DFT results

| compound | symmetry | case | experiment | functional | remark | result |
|---|---|---|---|---|---|---|
| HfTiGe$_{2}$O$_{8}$ | Pmmm | $\mathrm{S_{O}}$ (next to 1 Ge and 2 Ti), 3.12% S | - | PBEsol | - | calculated largest energy gap near the Fermi level 0.769 eV; calculated energy gap between occupied and unoccupied states 0.769 eV |
| Ni$_{4}$B$_{4}$ClF$_{19}$ | C2 | - | - | HISS | not the ground state | calculated largest energy gap near the Fermi level 6.136 eV; calculated energy gap between occupied and unoccupied states 6.136 eV; largest local magnetic moment (spin contribution) 1.816 μ_B |
| GeSi$_{11}$ | C222 | - | - | HSE06 | - | calculated largest energy gap near the Fermi level 1.106 eV; calculated energy gap between occupied and unoccupied states 1.106 eV |
| MgB$_{2}$GeO$_{6}$ | R$\bar{3}$ | $\mathrm{Sb_{Mg}}$, 25% Sb | - | LDA | - | calculated largest energy gap near the Fermi level 2.928 eV; calculated energy gap between occupied and unoccupied states 0.000 eV |
| Hf$_{2}$SnGeO$_{8}$ | Pm | $\mathrm{Ta_{Sn}}$, 1 in 4 | - | HSE12s | - | calculated largest energy gap near the Fermi level 3.638 eV; calculated energy gap between occupied and unoccupied states 1.066 eV; net spin magnetic moment per cell 1 μ_B; largest local magnetic moment (spin contribution) 0.462 μ_B |
| Tl$_{2}$SiSe$_{3}$ | P$\bar{1}$ | - | Tl2SiSe3 (phase not stated): band gap 2.1 eV | HSE06 | - | calculated largest energy gap near the Fermi level 2.367 eV; calculated energy gap between occupied and unoccupied states 2.367 eV |
| molybdenite (molybdenum(IV) sulfide) | P6$_{3}$/mmc | $\mathrm{Br_{S}}$, 1 in 16 | - | r2SCAN-L | - | calculated largest energy gap near the Fermi level 0.599 eV; calculated energy gap between occupied and unoccupied states 0.000 eV |
| RbInBiH | R3m | - | - | HSE06 | - | calculated largest energy gap near the Fermi level 0.430 eV; calculated energy gap between occupied and unoccupied states 0.430 eV |
| Al$_{4}$C$_{2}$SSe | I$\bar{4}$ | - | - | HSE12 | - | calculated largest energy gap near the Fermi level 2.573 eV; calculated energy gap between occupied and unoccupied states 2.573 eV |
| HgAl2S4 | I-4 | Si substituting for Al (site 1 of 2), 1 in 10 | - | r²SCAN | - | calculated largest energy gap near the Fermi level 2.130 eV; calculated energy gap between occupied and unoccupied states 0.000 eV |
| lead tetroxide (Pb$_{3}$O$_{4}$) | Pbam | $\mathrm{Lu_{Pb}}$ (site 2 of 2), 1 in 12 | Pb3O4 (P42/mbc): band gap 2.1 eV (n-type) | HSE06 | - | calculated largest energy gap near the Fermi level 1.282 eV; calculated energy gap between occupied and unoccupied states 0.000 eV |
| cinnabar-type cadmium(II) telluride | - | - | CdTe (zincblende, F-43m): band gap 1.49 eV (298 K, direct) | HSE06 | - | calculated largest energy gap near the Fermi level 0.885 eV; calculated energy gap between occupied and unoccupied states 0.885 eV |
| KCuC2 | P42/mmc | - | - | HSE06 | - | calculated largest energy gap near the Fermi level 3.133 eV; calculated energy gap between occupied and unoccupied states 3.133 eV |
| Ga$_{2}$S$_{2}$Te | I4$_{1}$md | $\mathrm{Re_{Ga}}$, 1 in 16 | - | HSE06 | - | calculated largest energy gap near the Fermi level 1.439 eV; calculated energy gap between occupied and unoccupied states 1.439 eV |
| NbVO$_{5}$ | Pnma | $\mathrm{Ir_{Nb}}$, 1 in 4 | - | PBEsol | doubtful: the moment doesn't fit the electron count, so bands are partly filled on this k-mesh | calculated largest energy gap near the Fermi level 0.762 eV; calculated energy gap between occupied and unoccupied states 0.000 eV |
| LuSBr | Pmmn | $\mathrm{I_{S}}$, 1 in 8 | - | HSE06+D3(BJ) | - | calculated largest energy gap near the Fermi level 3.442 eV; calculated energy gap between occupied and unoccupied states 0.000 eV |
| CZSiS (Cu$_{2}$ZnSiS$_{4}$) | Pmn2$_{1}$ | - | band gap 2.97 eV (wurtz-stannite, 300 K, indirect) | GW (G0W0 from HSE06) | - | calculated largest energy gap near the Fermi level 2.722 eV; calculated energy gap between occupied and unoccupied states 2.722 eV |
| 2H-barium nickel trioxide | P6$_{3}$/mmc | - | - | DD-r2SCANH | - | calculated largest energy gap near the Fermi level 3.729 eV; calculated energy gap between occupied and unoccupied states 3.729 eV |
| rhombohedral lanthanum gallium oxide | - | - | LaGaO3 (Pnma): band gap 4.4 eV | HSE03 | - | calculated largest energy gap near the Fermi level 5.226 eV; calculated energy gap between occupied and unoccupied states 5.226 eV |
| InGa$_{4}$Al$_{3}$As$_{8}$ | Pm | $\mathrm{Be_{Al}}$ (site 1 of 3), 1 in 6 | - | HSE06 | - | calculated largest energy gap near the Fermi level 1.404 eV; calculated energy gap between occupied and unoccupied states 0.000 eV |
| Te$_{2}$As$_{2}$Se | - | $\mathrm{Bi_{Te}}$ in a sheet, 1 in 24 | - | r2SCAN+D3(BJ) | doubtful: the cells may differ in a second way, such as a distortion that only some of them made, so their differences needn't come from the stated change | calculated largest energy gap near the Fermi level 0.978 eV |
| GaAl$_{4}$P$_{2}$As$_{3}$ | Cm | $\mathrm{Zn_{Al}}$ (site 3 of 4), 1 in 12 | - | HSE06 | - | calculated largest energy gap near the Fermi level 2.053 eV; calculated energy gap between occupied and unoccupied states 0.000 eV |
| HfSe3 | P21/m | Ni substituting for Se (site 1 of 3), 1 in 24 | undoped HfSe3 (P21/m): band gap 1.02 eV | r²SCAN | - | calculated largest energy gap near the Fermi level 0.218 eV; calculated energy gap between occupied and unoccupied states 0.218 eV |
| GaAl7P7As | Cm | Si substituting for Al (site 5 of 7), 14.3% Si | - | HSE06 | doubtful | calculated largest energy gap near the Fermi level 1.500 eV |